Simulation summary

crystal & space group & system & functional & remark & result & experiment \\
\hline
Fe$_{2}$O$_{3}$ & R$\bar{3}$c & -3% uniaxial strain along [0001] & DFT (PBE) & - & density of electronic states g(E) within roughly 0.2 eV on either side of the Fermi level 0.791 states/eV per atom; DOS spin polarization near E$_{F}$ -99.27 %; highest spin magnetic moment among all atomic sites 0.941 μ_B; energy difference ΔE with respect to the unstrained lattice 5.680 meV per atom; σ$_{uniaxial}$ (tensile > 0) -6.731 GPa & unstrained Fe2O3 (α, corundum, R-3c): ordered moment 5 μB (for Fe, approximate, neutron diffraction) \\
LaPb$_{2}$ & P6/mmm & - & DFT (PBEsol) & without LO-TO splitting & top zone-centre optical mode 91 cm⁻¹ & - \\
ordered InGa$_{0.5}$Al$_{0.5}$S$_{3}$ & P$\bar{6}$m2 & - & PET-OMat-S+D3(BJ) (machine-learned potential) & - & volume per atom 20.7 A^3/atom & - \\
HfMoTi2O8 & C222 & - & TPSS & - & total magnetic moment per atom 0.16 μ_B/atom & - \\
ordered Ta$_{0.5}$Nb$_{0.5}$O$_{2}$ & Pmmm & - & MACE-MPA-0 (machine-learned potential) & - & enthalpy of formation -2.68 eV per atom & - \\
NbW$_{3}$Se$_{8}$ & Imm2 & - & GFN1-xTB (tight binding) & - & density of electronic states g(E) within roughly 0.4 eV on either side of the Fermi level 0.304 states/eV per atom; shear modulus (VRH average) 32.51 GPa; Hill-averaged Young's modulus 81.14 GPa & - \\
tetragonal BaTiO$_{3}$ & - & -1.5% biaxial strain in the (100) plane & revPBE & - & m$_{e}$* 0.61 m_e & unstrained BaTiO3 (P4mm): electron mass 6.5 m_e \\
C & R$\bar{3}$m & +0.8% biaxial strain in the (0001) plane & GFN1-xTB (tight binding) & - & theoretical bandgap energy 0.00 eV & unstrained C (diamond, Fd-3m): band gap 5.5 eV \\
Sr2RuNbO6 & P4/mmm & +1% uniaxial strain along [001] & DFT (PBEsol) & - & average Poisson strain -0.260 % & - \\
Ti$_{2}$NbMoS$_{8}$ & C2/m & - & DFT (PBEsol) & - & lattice parameter along the a axis 11.43 angstrom; unit cell dimension b 6.873 angstrom; c 6.628 angstrom; density 4.149 g/cm3; average nearest-neighbour interatomic distance 2.411 angstrom; angle between the a and c axes of the conventional cell 123.7 degrees & - \\
Zn2Al5 & C2/m & +1.5% biaxial strain in the (001) plane & r2SCAN meta-GGA & - & density of electronic states g(E) within roughly 0.2 eV on either side of the Fermi level 0.343 states/eV per atom; mean biaxial stress (tension positive) 2.312 GPa & - \\
ZrSSe & - & freestanding sheet & HSE06 hybrid DFT & doubtful & ionization potential 6.22 eV & - \\
ilmenite NaSbO3 & R-3 & +2.4% biaxial strain in the (0001) plane & PET-OMAD-S (machine-learned potential) & - & energy difference ΔE with respect to the unstrained lattice 12.53 meV per atom; mean biaxial stress (tension positive) 6.160 GPa & - \\
L12 PdCu3 & Pm-3m & - & r2SCAN meta-GGA & - & volume per atom 12.4 A^3/atom & volume 12.56 Å³/atom (diffraction) \\
Cs$_{6}$OBr$_{4}$ & R$\bar{3}$c & -1.6% biaxial strain in the (0001) plane & DFT (PBE) & - & energy difference ΔE with respect to the unstrained lattice 1.417 meV per atom; mean biaxial stress (tension positive) -0.309 GPa & - \\
ordered LiTa$_{0.5}$Nb$_{0.5}$O$_{3}$ & C2/c & - & r2SCAN+rVV10 & - & theoretical bandgap energy 4.15 eV & - \\